We ran G₀W₀@r²SCAN (with r²SCAN's spin-orbit coupling added) on ScInO3 in R3c and found that its theoretical least direct gap by G0W0 with spin-orbit coupling is 4.80 eV and its theoretical excess of the least direct gap over the band gap by G0W0 with spin-orbit coupling is 0.00 eV.

When Ag7InP8N16 in P-4 is calculated with r²SCANh, the volume is 11.2 Å³ per atom.

We ran r²SCAN on La2O3 in P21/m and found that its volume is 19.8 Å³ per atom. Experimentally, La2O3 (Ia-3) has a volume of 18.62 Å³/atom (diffraction).

We ran r²SCAN on InIr(BO₃)₂ in R3̄ and found that its net moment is 0.00 μB per atom.

When Hf₂PdN (hafnium palladium nitride) in P4/nmm is calculated with r²SCAN, the volume is 14.9 Å³ per atom.

We ran r²SCAN on antifluorite Cu₂S and found that its shear modulus is 23 GPa and its Young's modulus is 65 GPa.

When CePt3 in Pm-3m is calculated with GGA-PBEsol, the net moment is 0.00 μB per atom.

We ran r²SCAN on the Lu-Pt-Cu-Be compound Lu₇Pt₁₆Cu₈Be in P4/mmm and found that its energy above competing phases is 43 meV/atom and its states at Fermi level is 0.12 per eV per atom.

When GdAg₄Cu₄In₃Ga₄Se₁₆ in P4̄ is calculated with HSEsol, the volume is 24.5 Å³ per atom.

We ran r²SCAN on the Ca-Ni-Rh compound Ca₂Ni₇Rh₃ in P6/mmm and found that its energy of formation is -0.08 eV per atom.

We ran r²SCAN+rVV10 on the (0001) facet of SrMg₂N₂ (strontium magnesium nitride) in P3̄m1 and found that its surface energy is 1.19 J/m².

We ran r²SCAN+rVV10 on KPb₅ScO₁₂ (potassium lead scandium oxide) in C2/m and found that its density is 7.31 g/cm³, its energy above competing phases is 34 meV/atom and its cohesive energy is 4.35 eV/atom.

When CsSc₄SnO₂Te₂ in P3̄m1 is calculated with r²SCAN, the net moment is 0.00 μB per atom.

When CdIn₂Se₃S in R3̄m is calculated with the study of doping limits (r²SCAN+rVV10, against HSE06's band edges), the p-type doping limit above the valence-band top is 0.78 eV and the n-type doping limit below the conduction-band bottom is -0.66 eV.

When TaCoB in Pnma is calculated with r²SCAN, the bulk modulus is 291 GPa.

We ran r²SCAN on La3SnN in Pm-3m and found that its energy of formation is -1.15 eV per atom.